First-principles data

Compound; Symmetry; Case; Method; Remark; Result; experiment
Sb1 Sc1 Sn1 Te4; -; 2D slab; HSEsol; -; calculated minimum direct energy gap 0.824 eV; -
Ag3 In1; P-3m1; under biaxial strain of +2.4% in the (0001) plane; r2SCAN meta-GGA; -; "lattice parameter along the a axis 3.100 Å; lattice constant c 9.333 Å; crystal density 9.371 g/cc; mean nearest-neighbour (NN) spacing 2.909 Å; d_min(In–first shell) 3.006 Å; largest In–ligand distance in the first coordination shell 3.100 Å"; -
2H-Si; -; -; LAK; -; volume 20.4 Å^3/atom; Si (Fd-3m): volume 20.02 Å³/atom (diffraction)
beta-TaRu; -; -; MACE-MPA-0 (machine-learned potential); -; volume 15.9 Å^3/atom; volume 16.19 Å³/atom (diffraction)
ordered MoS0.75Te1.25; Cm; -; r2SCAN+rVV10; -; volume 23.1 Å^3/atom; -
Cr4 Fe1 Ni1 S8; F-43m; -; DFT (PBE); "not the ground state; doubtful"; "electronic density of states near the Fermi level (within about 0.4 eV) 0.550 states/eV per atom; spin polarisation of the electronic states near the Fermi level 11.23 %; largest local spin magnetic moment μ_spin 2.476 μB"; -
B2 CoAl; -; -; SevenNet-0 (machine-learned potential); -; incompressibility 193 GPa; bulk modulus 162 GPa (CsCl type)
Fe2 Hf1 Si2 Zr1; P-62m; cell parameters taken from HfZrRe2Si2; DFT (PBE); -; "mean nearest-neighbour (NN) spacing 2.584 Å; average Fe-site bond length (4 nearest neighbors) 2.554 Å"; -
In3ScN4; P3m1; -; r2SCAN meta-GGA; -; "directionally averaged hole effective mass (harmonic mean) 0.377 m_0; G_VRH 54.10 GPa; isotropic Young's modulus in the Voigt–Reuss–Hill (VRH) scheme 144.1 GPa; elastic constant C11 227.4 GPa; elastic constant C12 116.8 GPa"; -
SiGe7; P-43m; +2% biaxial strain in the (110) plane; GFN1-xTB (tight binding); -; minimum optical phonon frequency ω_min at the Γ point (imaginary modes negative) 65.91 cm-1; -
Li2 S1; Fm-3m; cell parameters taken from Li2Se; DFT (PBE); -; "mean nearest-neighbour (NN) spacing 2.600 Å; average S-site bond length (8 nearest neighbors) 2.600 Å"; -
Bi1 Pt2; P4/nmm; under biaxial strain of +1% in the (100) plane; DFT (PBE); -; "lattice constant c 7.535 Å; crystal density 16.50 g/cc; mean nearest-neighbour (NN) spacing 2.827 Å; d_min(Pt–first shell) 2.789 Å; largest Pt–ligand distance in the first coordination shell 2.979 Å; out-of-plane strain ε⊥ for the (100) orientation -1.730 %"; -
ordered Si0.875Ge0.125; P-43m; -; r2SCAN meta-GGA; -; calculated VBM–CBM gap 0.59 eV; -
Ca1 O4 Zn3; R3m; -1.2% uniaxial strain parallel to [11-20]; SevenNet-l3i5 (machine-learned potential); -; "strain energy 0.529 meV per atom; uniaxial stress (tension positive) -1.081 GPa"; -
Hf1 Mo1 N2; P-6m2; -; r2SCAN meta-GGA; -; minimum optical phonon frequency ω_min at the Γ point (imaginary modes negative) 81.51 cm-1; -
ordered CdS0.5Se0.5; P3m1; -; PBE+D3(BJ); -; minimum optical phonon frequency ω_min at the Γ point (imaginary modes negative) 19.69 cm-1; -
delta-MoN; P63mc; under biaxial strain of +1.5% in the (0001) plane; DFT (PBEsol); -; volume 10.0 Å^3/atom; unstrained MoN (P63mc): volume 10.01 Å³/atom (diffraction)
B1 Co2 Ni1; Pnma; -; DFT (PBEsol); -; volume 9.0 Å^3/atom; -
Ca2 Mn2 N1; P4/mmm; under biaxial strain of +0.5% in the (001) plane; DFT (PBEsol); doubtful: differences from other cells or methods may come from unequal k-meshes, smearings or other settings; largest local spin magnetic moment μ_spin 3.874 μB; -
Ga1 Li1 O2; P63/mmc; -; DFT (PBE); -; volume 11.1 Å^3/atom; Ga1 Li1 O2 (Pna21): volume 10.75 Å³/atom (diffraction)
wurtzite LiF; -; under biaxial strain of +2% in the (11-20) plane; DFT (PBEsol); -; "strain energy 1.310 meV per atom; mean in-plane stress (negative in compression) 1.563 GPa"; -
NbCrMo; P3m1; -; MACE-MPA-0 (machine-learned potential); -; incompressibility 243 GPa; -
Cl4 K2 Pd1; P4/mmm; -; DFT (PBEsol); -; ε(0) 5.2; -
Ir1 Na3 Ni2 O6; C2/m; -; r2SCAN meta-GGA; -; magnetic moment per atom 0.00 μ_B/atom; -